First-principles data

1. La4PdO7 (space group C2/m): r²SCAN+rVV10 density ρ 7.01 g/cc, decomposition energy (negative if stable) 3 meV/atom, cohesive energy E_c 6.69 eV per atom
2. Sr2CO4 (space group P-3m1): r²SCAN enthalpy of formation -2.4 eV per atom
3. Ti2VN3 (space group Immm): GGA-PBE density ρ 5.61 g/cc, decomposition energy (negative if stable) 62 meV/atom, cohesive energy E_c 6.77 eV per atom, electronic density of states at the Fermi level N(E_F) 0.51 per eV per atom
4. Sc2Mn3Rh (space group R-3m): r²SCAN density ρ 6.02 g/cc, decomposition energy (negative if stable) 33 meV/atom, cohesive energy E_c 4.26 eV per atom, electronic density of states at the Fermi level N(E_F) 0.73 per eV per atom
5. Li3AlSiO5 (space group Cm): HSE calculated energy band gap 7.5 eV
6. ilmenite silver antimonate: HSE calculated energy band gap 1.8 eV [measured: band gap = 2.5 eV (ilmenite, ceramic, 300 K, spectroscopic ellipsometry)]
7. Cs3Cd2F7 (space group I4/mmm): the RPA on the volume (on PBEsol's orbitals) equilibrium volume V_0 within the random phase approximation (RPA) 19.72 Å³ per atom
8. ZrOs2Zn (space group Fm-3m): r²SCAN magnetic moment per atom 0.0 μ_B/atom